B2CGeHg (space group Pmn2_1, #31) | rev-vdW-DF2 | electronic DOS in a window of about ±0.2 eV centered on the Fermi energy 0.232 states/eV per atom
CGeSi2 (space group I-42d, #122) | GW (G0W0@PBE) | theoretical direct gap Eg,dir 1.044 eV
shandite Co3S2Sn2, -1% biaxial strain in the (0001) plane | MACE-MPA-0 (machine-learned potential) | average volume per atom 15 Å³/atom; vs experiment: unstrained Co3S2Sn2 (R-3m): volume = 15.54 Å³/atom (diffraction)
CoCl2 (cobalt chloride), free-standing 2D crystal | PBE | electron affinity (EA) 5.9 eV
AlB6N7 (space group Fmm2, #42), at 1 GPa | GFN1-xTB (tight binding) | CBM effective mass 0.82 mₑ
SnGe (space group F-43m), +3% biaxial strain in the (001) plane | GFN1-xTB (tight binding) | E(ε) − E(0) 10.66 meV atom⁻¹ | ⟨σ∥⟩ (tension positive) 1.968 GPa
CdSeTeZn (space group Pm, #6), +2% biaxial strain in the (001) plane | PBE | lattice parameter along the a axis 7.274 Å | lattice parameter b 4.446 Å | lattice parameter c 7.478 Å | crystal density 5.279 g cm⁻³ | average nearest-neighbor distance 2.615 Å | shortest Se nearest-neighbour distance 2.492 Å
LiAu2CuSe2 (lithium gold copper selenide) (space group P-6m2, #187) | revPBE (remark: doubtful) | electronic DOS in a window of about ±0.2 eV centered on the Fermi energy 0.155 states/eV per atom
C3Si2Sn (space group Cmc2_1, #36) | PET-OMAD-S (machine-learned potential) | lowest optical-branch frequency at the BZ center (negative for an imaginary mode) 133.0 cm^-1
In2GaAl2P5 (indium gallium aluminum phosphide) (space group Cm, #8), -2% biaxial strain in the (001) plane | AM05 | directionally averaged hole effective mass (harmonic mean) 0.253 mₑ
PrRu3C2 (praseodymium ruthenium carbide) (space group P6/mmm, #191) | PET-OMat-S (machine-learned potential) | enthalpy of formation 0.0 eV atom⁻¹
HfSn3O8 (hafnium tin oxide) (space group P-42m, #111) | r²SCAN | enthalpy of formation -2.2 eV atom⁻¹
ordered Mg0.5Zn0.5F2 (space group Cmmm, #65), +4.5% shear strain between [010] and [001] | PBE | E(ε) − E(0) 3.109 meV atom⁻¹ | tangential stress 1.873 GPa
HfO2 (hafnium oxide) (space group Pbca, #61) | PBE | average volume per atom 12 Å³/atom; vs experiment: volume = 11.04 Å³/atom (diffraction)
N2SiZn (space group R3m, #160), at 15 GPa | r²SCAN | CBM effective mass 0.44 mₑ
GeO8Zr3 (space group I-42m, #121), +2.4% biaxial strain in the (001) plane | GLLB-SC | theoretical direct gap Eg,dir 6.833 eV
HgZn3Te4 (space group Amm2), -3% uniaxial strain along [010], other dimensions held | PBEsol | CBM effective mass 0.06 mₑ
sphalerite-type CuF | PBE (remark: doubtful) | electronic DOS in a window of about ±0.2 eV centered on the Fermi energy 0.679 states/eV per atom
Cu3TaSe4 (space group P-43m) | PBEsol (remark: without LO-TO splitting) | top zone-centre optical mode 279 cm^-1
chalcopyrite GeP2Zn (space group I-42d, #122), +1.5% uniaxial strain along [001] | PBEsol (remark: without LO-TO splitting) | top zone-centre optical mode 382 cm^-1; vs experiment: unstrained GeP2Zn (I-42d): highest zone-centre phonon = 399 cm⁻¹ (optical phonon spectroscopy)
MoC (molybdenum carbide) (space group P6_3/mmc, #194) | LAK | enthalpy of formation 0.1 eV atom⁻¹; vs experiment: MoC (phase not stated): formation enthalpy = -8.368 kJ/mol (298 K)
Cr2O3S3 (space group Cmmm) | PBEsol | electronic DOS in a window of about ±0.2 eV centered on the Fermi energy 0.449 states/eV per atom
W-Ta compound W3Ta (space group P2/m, #10), on the lattice of W3Mo | PBEsol | electronic DOS in a window of about ±0.2 eV centered on the Fermi energy 0.338 states/eV per atom | ⟨vF⟩ 8.131 10⁵ m/s
wurtzite ZnS (space group P63mc) | r²SCAN | average volume per atom 19 Å³/atom; vs experiment: volume = 19.81 Å³/atom (diffraction)
vacancy-ordered double perovskite Br6Rb2Sn (space group Fm-3m, #225) | PBE | average volume per atom 37 Å³/atom
B2 TiZn (space group Pm-3m), -1.6% biaxial strain in the (001) plane | WC | E(ε) − E(0) 1.820 meV atom⁻¹ | ⟨σ∥⟩ (tension positive) -0.992 GPa
GeSSe, sheet | PBEsol (remark: doubtful) | work function Φ 5.6 eV
ZrTi2Mo2N5 (space group C2/m), -2% biaxial strain in the (001) plane | PET-OMat-S (machine-learned potential) | E(ε) − E(0) 16.15 meV atom⁻¹ | ⟨σ∥⟩ (tension positive) -12.90 GPa
PtO2 (platinum oxide) (space group P6_3mc, #186), -2% uniaxial strain along [1-100] | HSE06@PBE | theoretical energy band gap 2.9 eV; vs experiment: PtO2 (P-3m1): band gap = 1.3 eV (film, optical)
GeSiO4 (space group P21), +1.5% biaxial strain in the (001) plane, other dimensions held | PBE | CBM effective mass 0.58 mₑ
ordered Hg0.5Zn0.5Te (space group P-4m2, #115), +1.5% biaxial strain in the (110) plane | PBE (remark: without LO-TO splitting) | top zone-centre optical mode 158 cm^-1
hexagonal La2O3, -1% biaxial strain in the (0001) plane | PBE0@PBE (remark: doubtful: the step to a band edge, which was taken from another method's bands, may not hold here) | theoretical energy band gap 6.5 eV; vs experiment: unstrained La2O3 (P-3m1): band gap = 5.7 eV